WTa6 [I4/mmm] (on the lattice of WMo6) was studied in DFT (r2SCAN) (remark: doubtful), where its mean density of states in a window of roughly ±0.2 eV centred on E_F equals 0.974 states/eV per atom.
NbO-type MoN was studied in DFT (r2SCAN), where its polycrystalline transverse sound velocity equals 5.074 km/s and its Debye temperature from elastic wave velocities equals 743.2 K.
B2 RuAl [Pm-3m] was studied in r²SCAN-L, where its volume per atom equals 13.4 Å³ per atom. Experiment gives it a volume of 13.39 Å³/atom (diffraction).
ordered In0.75Ga0.25Te0.25Se0.5S0.25 [Cm] (0% unlike-species pairs, Cm ordering) was studied in HSE06+D3, where its calculated electronic band gap equals 1.35 eV.
Within WC, RbAuSe [Cmcm] ((001) plane strained biaxially by +2%) is found to have a calculated electronic band gap of 1.65 eV.
Within DFT (r2SCAN), MnFe2Co4Pt2 [P3m1] ((0001) plane strained biaxially by -2%) is found to have a net spin moment of 1.87 μB/atom.
Within MACE-MPA-0 (machine-learned potential), InBiS2 [R-3m] is found to have a B_0 of 73 GPa.
Within DFT (LDA), Mn2Hf2CSi2 [I4/mmm] (no spin) (remark: doubtful: it includes the strain energy of another functional's geometry) is found to have an energy relative to the FM-initialized state of 23.19 meV per Mn atom.
Cd4Cu2S5O [C2/m] (at 5 gigapascals) was studied in DFT (PBEsol), where its volume per atom equals 16.7 Å³ per atom.
Within DFT (PBEsol), TiPt2Al [P4/mmm] ((001) plane strained biaxially by -2%) (remark: doubtful) is found to have a strain energy per atom of 7.791 meV atom⁻¹.
Hf3Ni3Ge2Si [P-62m] ((10-10) plane strained biaxially by +2.4%) was studied in vdW-DF-cx, where its calculated electronic band gap equals 0.00 eV.
Within HSEsol, Y4Au2ZnGa [R-3m] is found to have a calculated electronic band gap of 0.00 eV.
Within DFT (r2SCAN), CdMg2ZnS4 [P3m1] is found to have a Debye temperature from elastic wave velocities of 304.6 K.
Within PET-MAD-S 1.6 (machine-learned potential), CaHgGe [P4/nmm] is found to have a B_0 of 49 GPa.
EuCuAs [P4/nmm] was studied in SevenNet-0 (machine-learned potential), where its relative total energy (I41md phase taken as zero) equals 65.44 meV atom⁻¹.
Within DFT (PBEsol), TiNbGa2As2 [P4mm] is found to have a lowest optical phonon frequency at Γ (imaginary shown as negative) of 86.64 cm^-1.